{"compound": "C12H13N5O2", "space_group": "P-1, #2", "method": "r²SCAN with spin–orbit coupling", "E_g (r2SCAN+SOC) [eV]": 1.88}
{"compound": "barium calcium osmium nitride (Ba2CaOsN4)", "space_group": "Pmmn, #59", "method": "r²SCAN with spin–orbit coupling", "E_g (r2SCAN+SOC) [eV]": 0.37}
{"compound": "Ca1 Ge1 Te2", "space_group": "R-3m, #166", "method": "r²SCAN with spin–orbit coupling", "E_g (r2SCAN+SOC) [eV]": 1.52}
{"compound": "rubidium cerium cadmium selenide (Rb2Ce2CdSe6)", "space_group": "C2/m, #12", "method": "r²SCAN with spin–orbit coupling", "E_g (r2SCAN+SOC) [eV]": 1.03}
{"compound": "strontium hafnium selenide (Sr2HfSe4)", "space_group": "Pbam, #55", "method": "r²SCAN with spin–orbit coupling", "E_g (r2SCAN+SOC) [eV]": 1.31}
{"compound": "calcium yttrium copper sulfide (CaYCuS3)", "space_group": "Pnma, #62", "method": "r²SCAN with spin–orbit coupling", "E_g (r2SCAN+SOC) [eV]": 1.52}
{"compound": "WO3", "space_group": "Pm-3m", "measured": "WO3 (P21/c): band gap 2.8 eV (approximate)", "method": "r²SCAN with spin–orbit coupling", "E_g (r2SCAN+SOC) [eV]": 0.75}
{"compound": "rubidium tantalum sulfide (Rb6Ta4S25)", "space_group": "C2/c, #15", "measured": "band gap 2.35 eV (powder, diffuse reflectance)", "method": "r²SCAN with spin–orbit coupling", "E_g (r2SCAN+SOC) [eV]": 1.61}
{"compound": "antifluorite Na2Te", "method": "r²SCAN with spin–orbit coupling", "E_g (r2SCAN+SOC) [eV]": 2.48}
{"compound": "barium protactinium iridium sulfide (Ba2PaIrS6)", "space_group": "Fm-3m, #225", "method": "r²SCAN with spin–orbit coupling", "E_g (r2SCAN+SOC) [eV]": 1.21}